compound; space group; case; measured; functional; remark; result
ordered MoSe1.5Te0.5; P3m1; -2.4% biaxial strain in the (0001) plane; MoSe1.5Te0.5 (alloy, P63/mmc): optical gap 1.42 eV (1 layer, photoluminescence peak); HSE06@PBE; -; computed band gap 1.08 eV
ordered PbSi1.5Ge2.5; I-4m2; -; -; PET-MAD-S 1.6 (machine-learned potential); -; bulk modulus 61 GPa
rutile tin dioxide; -; -1% uniaxial strain along [001]; -; DFT-PBEsol; -; mean transverse strain 0.368 %
anti-Ruddlesden-Popper Ca4Sb2O; I4/mmm; -3% biaxial strain in the (001) plane; unstrained Ca4Sb2O (I4/mmm): volume 25.53 Å³/atom (diffraction); PET-OMat-S (machine-learned potential); -; volume 24.9 Å³/atom
Mg2AsI; P3m1; -; -; DFT-PBEsol; -; mean electron effective mass 0.13 m_e
ZnHgMgS3; P3m1; -1.6% biaxial strain in the (0001) plane; -; DFT-PBEsol; -; "lattice constant a 3.907 Å; lattice constant c 9.945 Å; density 4.881 g/cm³; mean distance to the nearest neighbour 2.391 Å; shortest distance from Mg to its first shell of neighbours 2.418 Å; longest distance from Mg to its first shell of neighbours 2.430 Å"
In2GaP3; P3m1; -0.75% uniaxial strain along [0001]; -; GLLB-SC; -; hole mass (harmonic mean over directions) 0.205 m_e
In3Ga2Al3N8; P3m1; +2.4% uniaxial strain along [11-20]; -; HSE06@PBE; -; computed smallest direct gap 1.470 eV
PZT 50/50; Pmm2; -; -; DFT-PBEsol; -; volume 13.6 Å³/atom
silver indium telluride; P-4m2; +1.2% shear strain between [001] and [110]; -; DFT-PBE; -; "energy relative to the unstrained cell 0.158 meV/atom; shear stress 0.228 GPa"
HfLa2BaO6; R32; -; -; DFT-PBEsol; -; computed smallest direct gap 2.281 eV
LaPb2TaO6; R-3; +1.2% shear strain between [11-20] and [0001]; -; DFT-PBE; -; computed smallest direct gap 2.817 eV
Ru7Co; P4/mmm; -; -; DFT-PBE; -; density of states within about 0.2 eV of the Fermi level 1.081 states/eV per atom
TaMoW2N4; P3m1; -2.4% uniaxial strain along [1-100]; -; DFT-PBEsol; -; mean transverse strain 0.617 %
CaCu5-type Cu5La; P6/mmm; -; -; DFT-PBEsol; -; density of states within about 0.2 eV of the Fermi level 0.682 states/eV per atom
SnNbTe4; P-6m2; at 4 GPa; -; rev-vdW-DF2; -; volume 26.4 Å³/atom
Cu2In3; C2/m; at 5 GPa; -; PBEsol+D3(BJ); -; density of states within about 0.2 eV of the Fermi level 0.340 states/eV per atom
CoAlO3; R-3; at 9 GPa; -; DFT-PBEsol; without LO-TO splitting; highest zone-center phonon frequency 758 cm-1
RhMo; R-3m; +2% biaxial strain in the (0001) plane; -; PET-OMAD-S (machine-learned potential); -; "energy relative to the unstrained cell 16.66 meV/atom; mean in-plane stress, positive in tension 9.100 GPa"
orthorhombic silicon disulfide; -; -0.75% uniaxial strain along [010]; -; PBE+D3; -; mean electron effective mass 0.94 m_e
SbBN2; R3m; -; -; PW91; -; computed band gap 0.00 eV
nickel; Fm-3m; -; volume 10.94 Å³/atom (293 K, diffraction); DFT-PBEsol; -; volume 10.4 Å³/atom
bcc copper; -; -; -; DFT-PBE; doubtful: it includes the strain energy of another functional's geometry; energy relative to the fcc structure 40.91 meV/atom
Ti3V3C2N4; C2/m; -; -; PET-OMat-S (machine-learned potential); -; volume 9.4 Å³/atom